Formula & Space group & System & Functional & Mean atomic volume [Å³ per atom] & experimental value \\
\hline
LiAg7Au8F32 & I422 & - & PBE0 & 15.4 & - \\
orthorhombic Ti$_{3}$IrO & Cmcm, orthorhombic & - & r2SCAN & 13.4 & - \\
orthorhombic Ba$_{2}$GeSe & Cmcm, orthorhombic & - & r²SCAN+rVV10 & 34.9 & - \\
tetragonal Cd$_{3}$BeSe$_{4}$ & I$\bar{4}$2m, tetragonal & - & r²SCAN+rVV10 & 25.0 & - \\
rhombohedral InAsTe$_{3}$ & R3m, rhombohedral & - & r2SCAN & 31.0 & - \\
trigonal Cs$_{3}$P$_{2}$I$_{9}$ & P$\bar{3}$m1, trigonal & - & r²SCAN+rVV10 & 39.9 & - \\
MgZn3Te4 & Pmn21 & - & r²SCAN+rVV10 & 29.4 & - \\
Rb3I2Br & Immm & - & r²SCAN+rVV10 & 45.8 & - \\
Ga2Te3 & Cc & - & HSE06 & 32.2 & - \\
Sc8Ni8P8H & Pm & no spin & r2SCAN & 13.4 & - \\
Th2S3-type Ti$_{2}$O$_{3}$ & Pnma, orthorhombic & - & HSEsol & 8.7 & Ti2O3 (R-3c): volume = 10.44 Å³/atom (diffraction) \\
monoclinic Zn$_{2}$P$_{2}$S$_{6}$ & C2/m, monoclinic & - & HSE06+D3 & 18.9 & - \\
monoclinic LaPt$_{2}$Ge$_{2}$ & P2$_{1}$/c, monoclinic & - & r2SCAN & 19.5 & - \\
hexagonal La$_{12}$Ni$_{23}$Rh$_{36}$Bi & P$\bar{6}$m2, hexagonal & - & r2SCAN & 16.2 & - \\
NaSn3P3 & Pmc21 & - & r2SCAN & 26.9 & - \\
monoclinic Na$_{2}$Nb$_{4}$O$_{11}$ & Cc, monoclinic & - & r2SCAN & 12.2 & volume = 12.04 Å³/atom (300 K, diffraction) \\